Computed values

[r2SCAN] Al6C3N2(0001) surface (R-3m, #166): γ_surf = 1.17 J/m^2
[r2SCAN] PdP2(111) surface (C2/c, #15): γ_surf = 1.31 J/m^2
[r2SCAN] Mo3NaTe3 (P63/m, #176): density ρ = 6.54 g/cm^3, ΔE vs. competing phases = -59 meV/atom, atomisation energy per atom = 4.04 eV atom⁻¹
[r2SCAN+rVV10] AuK2Sb(100) surface (Cmcm, #63): γ_surf = 0.30 J/m^2
[r2SCAN] UCr2O6 (P-31m, #162): formation energy from the elements = -2.81 eV atom⁻¹
[r2SCAN+rVV10] tetragonal ZnP2: magnetization M = 0.00 μ_B/atom
[HSE06] InSnBr3 (R3c): theoretical smallest valence-to-conduction band separation at the same k-point = 3.42 eV
[r2SCAN+rVV10] Mg3PON3 (Pmn21): stabilisation energy of the self-trapped hole relative to the delocalised hole = 0.15 eV, energy of the self-trapped hole level above the valence band maximum = 0.84 eV
[r2SCAN] BaRu2O6 (P-31m): volume per atom = 14.9 Å³/atom
[r2SCAN] Ga3Ta5B (P63/mcm, #193): bulk modulus B_0 = 207 GPa
[HSE06] Bi2TeO6 (Cmce, #64): theoretical energy gap = 2.87 eV
[r2SCAN] ZrNb2Al4 (I4/mmm), (103) surface: work function Φ = 3.93 eV
[r2SCAN+rVV10] Pb(111) surface (Fm-3m, #225): γ_surf = 0.48 J/m^2 [experimental value: Pb (Fm-3m): mean surface energy = 0.56 J/m² (generally measured just below melting point)]
[RPBE] A15 AlNb3: energy of hydrogen adsorption with the revised Perdew–Burke–Ernzerhof (RPBE) functional = -0.76 eV, energy of adsorption of OH (GGA-RPBE) = -1.55 eV, RPBE adsorption energy of H relative to that of OH = 0.79 eV
[HSE06 with spin-orbit coupling] tetragonal InAgSe2: theoretical energy gap = 0.85 eV [experimental value: band gap = 1.24 eV (chalcopyrite)]
[r2SCAN] Ni6MgSi4 (P-6m2, #187): density ρ = 6.13 g/cm^3, ΔE vs. competing phases = 24 meV/atom, atomisation energy per atom = 4.88 eV atom⁻¹, electronic DOS g(E_F) = 0.32 per eV per atom
[r2SCAN] Sn3AlNb12 (Pmmm, #47): formation energy from the elements = -0.22 eV atom⁻¹
[the study of doping limits (r2SCAN, against HSE06's band edges)] CdAg2SiSe2S2 (C2, #5): n-type Fermi-level pinning position below the conduction band edge = 0.67 eV, p-type dopability limit above the valence band edge = 0.23 eV, max(n-type doping limit below CBM, p-type doping limit above VBM) = 0.67 eV
[r2SCAN] Pd21Sc2P6 (Fm-3m, #225): volume per atom = 15.0 Å³/atom
[r2SCAN] Pd4Si (Cmmm, #65): bulk modulus B_0 = 176 GPa [experimental value: Pd4Si (amorphous): bulk modulus = 180 GPa]
[r2SCAN] PtRb2C2 (P-3m1, #164): interband spacing to the next-higher band at the electron band edge = 1.12 eV, minimum splitting between the top two valence bands near the VBM = 0.00 eV, effective hole mass m_h* along the direction of smallest mass = 0.16 m₀, absolute VBM offset between spin channels = 0.00 eV, energy separation to the next band at the valence band maximum = 0.02 eV
[r2SCAN, of the electrons alone, at long wavelengths] BiGaTeO6 (P312): double refraction = 0.014, refr. index = 2.154
[r2SCAN] Ti2Pr2O5S2 (I4/mmm, #139) (remark: 4f moments left out): magnetization M = 0.00 μ_B/atom
[vdW-DF-cx] Ta2NbS6 (P-31m): formation energy from the elements = -1.11 eV atom⁻¹
[r2SCAN] Gd2BaO4(001) surface (Pnma, #62) (remark: with the H2O split): H2O adsorption energy at a metal or metalloid cation site = -1.68 eV, adsorption energy difference (H2O minus NH3) at a metal or metalloid cation site = -0.81 eV
[the RPA on the rivals' mixture (on r2SCAN's orbitals)] RhAs (Pnma): ΔE_RPA relative to the competing phase mixture = 2 meV/atom
[r2SCAN] HoNi4In6 (I-42m): volume per atom = 18.9 Å³/atom
[r2SCAN+rVV10] perovskite ZrBaS3 (Pnma, #62), neutral sulfur vacancy defect: ΔM_tot per vacancy = 0.00 μB
[r2SCAN] ZnPtHf (Pnma, #62): bulk modulus B_0 = 153 GPa
[HSEsol] GaBi8Y7Ca8Se32 (Cm, #8): volume per atom = 27.9 Å³/atom
[r2SCAN+rVV10] Ga4GeSb2S (I-42m): volume per atom = 25.1 Å³/atom
[r2SCAN+rVV10] cubic Ag2O (Pn-3m, #224): formation energy from the elements = -0.13 eV atom⁻¹ [experimental value: formation enthalpy = -31 kJ/mol (298 K, Kubaschewski thermochemical tables)]